Computed values

r²SCAN+rVV10 predicts that In₃Lu₂P₅ (space group P3m1, no. 156) (no spin) has a V/N of 26.7 Å³/atom.
r²SCAN predicts that Nb4Rh3B6 (space group Cc) has a V/N of 11.1 Å³/atom.
HSE06+D3 predicts that F₇FeRe (space group P1̄, no. 2) has a V/N of 13.8 Å³/atom.
r²SCAN+U gives Cr₂GeO₅ (space group C2/c, no. 15) a V/N of 9.8 Å³/atom.
r²SCAN predicts that Fe₃InRh₄ (space group P4/mmm, no. 123) has a V/N of 14.2 Å³/atom.
r²SCAN predicts that Co₃NiSn₂ (space group P2₁/m, no. 11) has a V/N of 14.4 Å³/atom.
r²SCAN predicts that AlB2-type B₂Nb (space group P6/mmm, no. 191) (no spin) has a V/N of 9.2 Å³/atom.
r²SCAN gives Fe₃Ga₂Ge (space group P6/mmm, no. 191) a V/N of 14.7 Å³/atom.
When CuFeO2 (R-3m) is measured, the volume is 11.41 Å³/atom (diffraction). r²SCAN+U gives CuFeO2 (space group P3m1) a V/N of 12.0 Å³/atom.
r²SCAN gives BaCu₄N₂ (space group P1̄, no. 2) a V/N of 14.7 Å³/atom.
r²SCAN+U gives GaO₅Sr₂Y (space group Cc, no. 9) a V/N of 13.7 Å³/atom.
r²SCAN gives C₂Ti₃ MXene (space group P6₃/mmc, no. 194) a V/N of 12.3 Å³/atom.
r²SCAN+rVV10 predicts that CdAlGeAs3 (space group C2) has a V/N of 24.1 Å³/atom.
r²SCAN+rVV10 gives LaS₄V (space group P1̄, no. 2) a V/N of 20.2 Å³/atom.
r²SCAN predicts that AgScMoO5 (space group Pnma) has a V/N of 13.7 Å³/atom.
r²SCAN gives zircon-type ScAsO4 (space group I41/amd) a V/N of 11.5 Å³/atom.
r²SCAN+rVV10 gives GaInSb₄ (space group F222, no. 22) a V/N of 31.2 Å³/atom.
r²SCAN predicts that AuFr (space group Pm3̄m, no. 221) has a V/N of 41.0 Å³/atom.
r²SCAN+U predicts that GaMgO₄Sc (space group Imma, no. 74) has a V/N of 11.2 Å³/atom.
r²SCAN+rVV10 gives Al₂STe₂ (space group R3̄m, no. 166) a V/N of 24.6 Å³/atom.
r²SCAN gives Sr4ON2 (space group P21/c) a V/N of 21.4 Å³/atom.
r²SCAN predicts that Fe₄P₂Zr (space group P4₂/mnm, no. 136) has a V/N of 12.8 Å³/atom.
r²SCAN+rVV10 predicts that Hf₂NPSe (space group Pnma, no. 62) has a V/N of 18.0 Å³/atom.
r²SCAN predicts that AgInI4 (space group I-4) has a V/N of 43.3 Å³/atom.
r²SCAN predicts that Ba₂Sn₆Sr (space group P3̄1m, no. 162) has a V/N of 35.0 Å³/atom.
r²SCAN predicts that Lu₂MoO₅ (space group I4/m, no. 87) has a V/N of 12.6 Å³/atom.
r²SCAN+rVV10 predicts that Cu3SF (space group P1) has a V/N of 13.4 Å³/atom.
r²SCAN+rVV10 gives La₂Te₅V (space group Pm, no. 6) a V/N of 30.6 Å³/atom.
r²SCAN+rVV10 gives GaLaTe₃ (space group P1̄, no. 2) a V/N of 31.5 Å³/atom.
r²SCAN predicts that Co₂Ga₅Li₂Rh₂ (space group Cmcm, no. 63) has a V/N of 13.1 Å³/atom.
HSE gives K2CoO3 (space group Cmce) a V/N of 17.3 Å³/atom.
r²SCAN gives LaMoN₃ (space group R3c, no. 161) a V/N of 13.1 Å³/atom.